DFT results

MgRh4Al3 (space group I41/amd)
functional: PBEsol
formation energy: -0.98 eV/atom

K3MoSe4 (space group I-43m)
functional: PBEsol
volume: 30.6 Å³/atom

Bi2YS4Cl (space group C2/m, #12), in the Bi2InS4Cl lattice
functional: r2SCAN
hole mass (harmonic mean over directions): 0.787 m_e
shear modulus (Hill average): 17.33 GPa
Young's modulus (Hill average): 43.75 GPa
Poisson's ratio (Hill average): 0.262
longitudinal speed of sound in a polycrystal: 3.055 km/s

Hf2PtS6 (space group R-3, #148), at p = 2 GPa
functional: OFR2
median energy of the optical transitions: 3.369 eV

KCoF3 (space group P4/mmm), +1.5% uniaxial strain along [001], other dimensions held
functional: HSE06
largest spin moment on one atom: 2.779 μB
measured: unstrained KCoF3 (P4/mmm): ordered moment = 3.33 μB (powder, for Co, neutron diffraction)

P (space group R-3m, #166), uniaxially strained by -1.2% along [0001]
functional: vdW-DF2
energy relative to the unstrained cell: 0.293 meV/atom
uniaxial stress, positive in tension: -0.233 GPa

Cs2Ca2AsSb (space group P4mm, #99), in the Cs2Sr2AsSb lattice
functional: HSE06
computed band gap: 1.88 eV

CeIrGe3 (space group I4mm, #107)
functional: PBEsol
volume: 19.0 Å³/atom

double perovskite Ba2MnWO6 (space group Fm-3m, #225)
functional: PBEsol
remark: not the ground state
computed band gap: 0.00 eV

IrCoSi (space group P4/nmm)
functional: SevenNet-l3i5 (machine-learned potential)
elastic constant C44: 49.11 GPa
Poisson's ratio (Hill average): 0.409
longitudinal speed of sound in a polycrystal: 5.426 km/s
transverse speed of sound in a polycrystal: 2.132 km/s
elastic Debye temperature: 311.1 K

Ti3WAl2 (space group P4/mmm, #123)
functional: r2SCAN
density of states within about 0.2 eV of the Fermi level: 0.589 states/eV per atom

Nb3W (space group Immm, #71)
functional: PBEsol+DMFT
largest lasting moment of a d shell in the paramagnet: 0.096 μB
largest instantaneous moment of a d shell: 1.729 μB
mass enhancement of the quasiparticles: 1.087

TaMo2C2 (space group R-3m, #166)
functional: r2SCAN
volume: 12.0 Å³/atom

ordered Sr0.2Ca0.8Ag (space group P4/mmm, #123), biaxial ε_∥ = +1%, (001) plane
functional: PBEsol
volume: 25.3 Å³/atom

CaAt2 (space group P-3m1, #164), biaxial ε_∥ = +3%, (0001) plane
functional: r²SCAN+rVV10
volume: 44.9 Å³/atom

CuScF4 (space group P-43m), at 4 GPa
functional: PBEsol
volume: 14.8 Å³/atom

Gd4PtHg2Ga (space group Pmmm, #47), uniaxially strained by -2.25% along [010]
functional: PBEsol
density of states within about 0.2 eV of the Fermi level: 0.826 states/eV per atom
spin polarisation near the Fermi level: 1.15 %
largest spin moment on one atom: 7.027 μB
energy relative to the unstrained cell: 1.634 meV/atom
uniaxial stress, positive in tension: -1.129 GPa

Pb2Sn2SeS3 (space group Cmmm, #65), uniaxially strained by -0.5% along [001]
functional: PBEsol
computed band gap: 0.00 eV

CH8N4O4Se (space group P-1)
functional: r²SCAN+D3(BJ)
mean electron effective mass: 0.93 m_e

Y3CuO (space group P4/mbm, #127)
functional: HSE06
density of states within about 0.2 eV of the Fermi level: 0.611 states/eV per atom

Zr2Pt2Se5Te3 (space group P3m1, #156), biaxial ε_∥ = +1.2%, (0001) plane
functional: r²SCAN+D3(BJ)
strain normal to the (0001) plane: -1.185 %

Zr2ZnAl (space group Pmmm, #47)
functional: HSE12
density of states within about 0.2 eV of the Fermi level: 0.507 states/eV per atom
mean Fermi velocity: 3.927 10⁵ m/s

Rb2LiCdF6 (space group Fm-3m, #225), biaxial ε_∥ = +1%, (001) plane
functional: r2SCAN
density: 4.491 g/cm³
mean distance to the nearest neighbour: 2.244 Å
shortest distance from Rb to its first shell of neighbours: 2.969 Å
longest distance from Rb to its first shell of neighbours: 2.999 Å
strain normal to the (001) plane: -0.944 %

BeCu2GeS4 (space group I-4, #82)
functional: MS2
hole mass (harmonic mean over directions): 0.627 m_e